Calculated properties

## Sc₂Se₂Te in Immm, (001) in-plane biaxial strain of -1%
SCAN+rVV10 results
electron effective mass: 0.54 electron masses

## Ti₃GaC in Pm3̄m
MS-B86bl results
formation energy: -0.67 eV per atom

## orthorhombic Cu2GeSe3 in Imm2, +1.5% uniaxial strain along [010]
PET-OMat-S (machine-learned potential) results
volume: 22.4 Å³ per atom
measured: unstrained Cu2GeSe3 (Cc): volume 21.48 Å³/atom (293 K, diffraction)

## TaRu2Al6 in Fmmm
PET-OMat-S (machine-learned potential) results
lowest optical phonon at the zone centre (negative if imaginary): -48.42 cm⁻¹